Calculations on RuSe2 (Pnnm) with PET-OMat-S+D3(BJ) (machine-learned potential) yield an average volume per atom of 18.2 Å^3/atom. Experiment gives RuSe2 (Pa-3) a volume of 17.41 Å³/atom (diffraction).
With PBEsol, we obtain for ordered Ga₀.₅In₀.₅As (No. 166) an average volume per atom of 20.6 Å^3/atom.
Calculations on K2NaInF6 (Fm-3m) with PBEsol yield an average volume per atom of 15.8 Å^3/atom.
Calculations on SrAlSiH (No. 156) with PBEsol yield an average volume per atom of 18.3 Å^3/atom.
With r²SCAN, we obtain for CsO3Br (R3m) an average volume per atom of 20.1 Å^3/atom.
Calculations on zincblende GaP (-1.6% biaxial strain in the (001) plane) with GFN1-xTB (tight binding) yield an average volume per atom of 22.1 Å^3/atom. In the lab, unstrained GaP (F-43m) shows a volume of 20.24 Å³/atom (diffraction).
Calculations on Ge2STe (R-3m) with PET-MAD-S 1.6 (machine-learned potential) yield an average volume per atom of 23.3 Å^3/atom.
With LDA, we obtain for ordered Cd₀.₅Hg₀.₅Te (No. 160) an average volume per atom of 32.9 Å^3/atom.
Calculations on rocksalt PbS (+1.2% biaxial strain in the (001) plane) with PBE yield an average volume per atom of 27.6 Å^3/atom. Experiment gives unstrained PbS (Fm-3m) a volume of 26.06 Å³/atom (250 K, diffraction).
With LDA, we obtain for diamond-cubic Ge (No. 227) (at 0.5 GPa) an average volume per atom of 22.6 Å^3/atom. Measurements on Ge (Fd-3m) at ambient pressure find a volume of 22.63 Å³/atom (298 K, diffraction).
With EAM (force field), we obtain for D019 Ti₃Al (at 1.5 GPa) an average volume per atom of 17.0 Å^3/atom. In experiments on Ti3Al (P63/mmc) at ambient pressure, the volume is 16.72 Å³/atom (300 K, diffraction).
With PBEsol, we obtain for Ruddlesden-Popper Sr2TiO4 (I4/mmm) (-2% biaxial strain in the (001) plane) an average volume per atom of 13.1 Å^3/atom. Measurements on unstrained Sr2TiO4 (I4/mmm) find a volume of 13.58 Å³/atom (diffraction).